DFT results

We ran GGA-PBE on neutral aluminum on the gallium site in GaAlO3 [No. 148] (40-atom supercell, elemental reference states) (remark: doubtful: it includes the strain energy of another functional's geometry) and found that its energy of formation is -3.00 eV.
We ran GGA-PBEsol on ordered Al0.75Ga0.25P0.5As0.5 [No. 6] and found that its K_0 is 79 GPa.
When a freestanding sheet of CdCl2 [No. 166] (2L) is calculated with PBE+D3(BJ), the electron affinity χ is 4.23 eV.
When HfZr2TiSi4 [Pm] is calculated with GGA-PBE, the DOS within ~0.4 eV of E_F is 0.353 states/eV per atom.
When the neutral oxygen vacancy (4-fold site) in Hf3GeO8 [No. 215] (24-atom host supercell) is calculated with GGA-PBE, the mean outward NN displacement Δr around the defect is -0.328 Å and the largest displacement magnitude among host-lattice atoms is 0.328 Å.
When a freestanding sheet of Pt3SSe5 is calculated with HSEsol (remark: doubtful), the electron affinity χ is 4.30 eV.
When TiSiO4(1 0 0) [No. 12] (film 8.9 angstroms in thickness) is calculated with GGA-PBEsol, the surface energy σ is 1.08 J/m2.
We ran GGA-PBE on Ti3Te4 [No. 12] and found that its theoretical bandgap is 0.00 eV.
When rocksalt GaN(0 0 1) (film 12.7 angstroms in thickness) is calculated with GGA-PBEsol, the theoretical smallest direct gap is 1.638 eV. In experiments on bulk GaN (wurtzite, P63mc), the band gap is 3.4 eV (optical).
We ran GGA-PBE on P substituting for Se in Li3LaCSe [Cm] (1 in 4) (remark: doubtful) and found that its cell spin magnetic moment is 0.453 μ_B and its max. atomic spin moment m_s is 0.127 μ_B.
When Mn substituting for V in Ti3V2Si3 [P63/mcm] (1 in 8) is calculated with MS2 (remark: doubtful: it includes the strain energy of another functional's geometry), the substitution energy E_sub is 0.45 eV.
When BeCdO2 [No. 31] is calculated with MACE-MPA-0 (machine-learned potential), the heat of formation is -1.86 eV per atom.
When 2H-Si0.5Ge0.5(10-10) (13.5 Å slab, dangling bonds saturated with H) is calculated with GGA-PBEsol, the valence band maximum below the vacuum level is 4.28 eV.
We ran PBE+D3(BJ) on a freestanding sheet of InBiPCl [No. 160] (3L) (remark: doubtful) and found that its work function φ is 5.49 eV.
When the (101) surface of Bi2O2Te [I4/mmm] (7.6 Å film) is calculated with GGA-PBEsol, the mean nearest-neighbor separation is 2.352 Å, the extent of the slab's atomic coordinates along the surface normal is 5.854 Å and the closest atom–atom distance is 2.156 Å.
When a thin film exposing the (110) face of CoFe (thickness ~10 Å, Hf replacing the outermost Fe atoms) is calculated with GGA-PBE, the magnetic moment per atom is 1.32 μB per atom.
We ran GGA-PBEsol on hexagonal WSi2(11-20) [No. 180] (film 9.9 angstroms in thickness) and found that its mean nearest-neighbor separation is 2.523 Å, its extent of the slab's atomic coordinates along the surface normal is 9.361 Å and its closest atom–atom distance is 2.456 Å.
We ran vdW-DF-cx on hexagonal TaSi2(0001) (film 4.4 angstroms in thickness) (remark: doubtful: it includes the strain energy of another functional's geometry) and found that its surface energy σ is 2.53 J/m2.
When neutral tin on the germanium site (site 1 of 6) in SnSi2Ge3 [No. 156] (48-atom supercell, elemental reference states) is calculated with r2SCAN meta-GGA, the energy of formation is 0.24 eV.
When ordered Zr0.2Ti0.8N [No. 139] is calculated with DFT-LDA, the atomic volume is 9.7 Å³ per atom.
When TiRuO4 [Cmmm] is calculated with MACE-MPA-0 (machine-learned potential), the atomic volume is 10.9 Å³ per atom.
We ran HSE06 hybrid DFT on a phosphorus-on-selenium substitution (site 4 of 5) in a sheet of Sn3SSe5 (on 1 of 15 sublattice sites) (remark: doubtful) and found that its electron affinity χ is 6.11 eV.
We ran HSE06@PBE on the (11-20) surface of Zn2SeTe [P3m1] (8.3 Å film) and found that its electron affinity χ is 3.23 eV.
We ran PBE0@PBE on a neutral hydrogen interstitial defect in K4PtGeF12 [No. 164] (36-atom host supercell) and found that its theoretical E_gap (HOMO-LUMO) is 3.652 eV, its cell spin magnetic moment is 1 μ_B and its max. atomic spin moment m_s is 0.649 μ_B.
When a freestanding sheet of CuTe2Cl [No. 14] (1 monolayer) is calculated with PBE+D3(BJ), the cleavage energy is 0.43 J/m2.
When TiPtSi2(1 0 0) [No. 31] (film 7.1 angstroms in thickness) is calculated with GGA-PBE, the mean nearest-neighbor separation is 2.427 Å, the extent of the slab's atomic coordinates along the surface normal is 5.623 Å and the closest atom–atom distance is 2.373 Å.
When ThOS(1 0 0) [No. 129] (film 3.9 angstroms in thickness) is calculated with GGA-PBEsol, the valence band maximum below the vacuum level is 6.50 eV.
When ordered Ge0.5Si0.5O2(1 0 0) [No. 65] (film 12.1 angstroms in thickness) is calculated with SCAN, the valence band maximum below the vacuum level is 8.46 eV.
We ran PET-OMAD-S (machine-learned potential) on Sr3Ca4La [Im-3m] and found that its K_0 is 16 GPa.
We ran PET-OMAD-S (machine-learned potential) on SiGe2N4(0 1 0) [No. 11] (film 7.6 angstroms in thickness) and found that its surface energy σ is 2.30 J/m2.
When ordered K0.75Na0.25Au2 [No. 156] is calculated with GGA-PBE, the atomic volume is 23.0 Å³ per atom.
When CoNiCu(1 0 0) [No. 44] (film 3.7 angstroms in thickness) is calculated with GGA-PBEsol, the magnetic moment per atom is 0.86 μB per atom.